Calculated properties

Crystal	Symmetry	System	Method	Remark	Highest-frequency Γ mode without LO–TO splitting [cm⁻¹]	lab value
AgGa2LaZn	I-4m2, no. 119	-	PET-OMat-S (machine-learned potential)	without LO-TO splitting	209	-
MoNiTi2	P4/mmm, no. 123	-	GGA-PBEsol	without LO-TO splitting	308	-
BCLa4Pd2Zn2	I4/mmm, no. 139	-	GGA-PBEsol	without LO-TO splitting	804	-
Co2CuGe4MnSc2	C222, no. 21	-	r²SCAN	without LO-TO splitting	321	-
Li3PO4	I-42m	-	GGA-PBEsol	without LO-TO splitting	988	Li3PO4 (Pnma): highest zone-centre phonon = 1153 cm⁻¹ (powder, infrared absorption)
MoSi2-type AlAu2	-	(001) biaxial strain, ε_∥ = +1%, ε_⊥ = 0	EAM (force field)	without LO-TO splitting	220	-
As2Mg	I4_122, no. 98	-	r²SCAN	without LO-TO splitting	288	-
InLaNSc2	P4/mmm, no. 123	-	GGA-PBEsol	without LO-TO splitting	433	-
Ge2O8TaY	I-4m2, no. 119	-	r²SCAN	without LO-TO splitting	909	-
FrScSe2	R-3m, no. 166	lattice fixed to that of FrLuSe2	GGA-PBEsol	without LO-TO splitting	242	-
Al2CuISe3	Cm, no. 8	under 2 GPa	r²SCAN	without LO-TO splitting	398	-
In2TlAl2Sb5	Imm2	at 6 GPa	r²SCAN	without LO-TO splitting	349	-
B6Nb2W	R-3m, no. 166	lattice fixed to that of Mo2WB6	PET-OMat-S (machine-learned potential)	without LO-TO splitting	895	-
Sc3HfZr2Ni6	C2/m	+2% biaxial strain in the (001) plane, other dimensions held	r²SCAN	without LO-TO splitting	226	-
CrB-type SiY	-	ε_[010] = -4.5%, uniaxial	DFT-LDA	without LO-TO splitting	382	-
Ag2FrRbTe2	P-3m1, no. 164	-	HSE	without LO-TO splitting	127	-